First-principles data

Within r2SCAN+rVV10, In2WO4 [C2] is found to have an average volume per atom of 18.6 Å3/atom.
The (100) surface of CsLiWS4 [I-4] (against: water) was studied in r2SCAN+rVV10, where its IE (semilocal DFT) equals 6.40 eV and its electron affinity at the semilocal level equals 4.20 eV.
Within PBEsol, triclinic Ba5BeTa24O66 [P1, No. 1] (compare: mixture) is found to have a PBEsol equilibrium volume of 13.28 Å3/atom and a formation energy calculated with the PBEsol functional of -2.965 eV/atom.
Within r2SCAN+rVV10, Na3LiSi3B9 [R-3m] is found to have a magnetization M of 0.00 μB/atom.
Within r2SCAN, tetragonal DyRu2Ge2 [I4/mmm, No. 139] is found to have a bulk modulus K of 150 GPa.
rhombohedral trizinc diborate [R-3c, No. 167] was studied in HSE06, where its average volume per atom equals 11.6 Å3/atom. When Zn3(BO3)2 (Cc) is measured, the volume is 11.16 Å³/atom (diffraction).
hexagonal ThGe [P63/mmc, No. 194] was studied in r2SCAN, where its average volume per atom equals 29.0 Å3/atom. In the lab, ThGe (Fm-3m) shows a volume of 27.72 Å³/atom (diffraction).
VAl4 [Cm] was studied in r2SCAN, where its bulk modulus K equals 102 GPa.
orthorhombic NbRuSi2 [Pnma, No. 62] was studied in r2SCAN (remark: the magnetic order is undecided), where its maximum local magnetic moment equals 0.18 μB, its magnetic polarization J equals 0.00 T, its abs((N_↑ − N_↓)/(N_↑ + N_↓)) at EF equals 0.00 % and its E(lowest non-FM order) − E(FM) equals -1 meV per magnetic atom.
monoclinic K3La2V3O12 [C2/c, No. 15] was studied in r2SCAN, where its average volume per atom equals 16.0 Å3/atom.
Pb2Re2O7 pyrochlore was studied in r2SCAN, where its magnetization M equals 0.36 μB/atom.
Within BEEF-vdW, on RPBE's structures, the (0001) surface of CoNi2 [R-3m] (slab: large) is found to have an O adsorption energy (BEEF-vdW) of 0.36 eV.
monoclinic Mg2FeTi3N6 [P2/m, No. 10] was studied in r2SCAN, where its maximum local magnetic moment equals 3.55 μB, its magnetic polarization J equals 0.00 T, its abs((N_↑ − N_↓)/(N_↑ + N_↓)) at EF equals 0.00 % and its E(lowest non-FM order) − E(FM) equals -50 meV per magnetic atom.
Within r2SCAN, monoclinic LiGdCu8Mg2Si4Te4Se12 [Pm, No. 6] (remark: the magnetic order is undecided) is found to have a magnetization M of 0.22 μB/atom.
P on S's site in K2PdSi5S12 [P4/mbm] was studied in the study of a defect (r2SCAN, against HSE06's band edges), where its photon energy at the acceptor emission maximum equals 1.47 eV and its E_f(defect) at EF = (EV + EC)/2 for the most favorable chemical potentials equals 2.12 eV.
Within r2SCAN, at 300 K with vibrations, monoclinic TiGeO4 [P2/c, No. 13] is found to have a r2SCAN volume at 300 K including vibrational effects of 9.79 Å3/atom.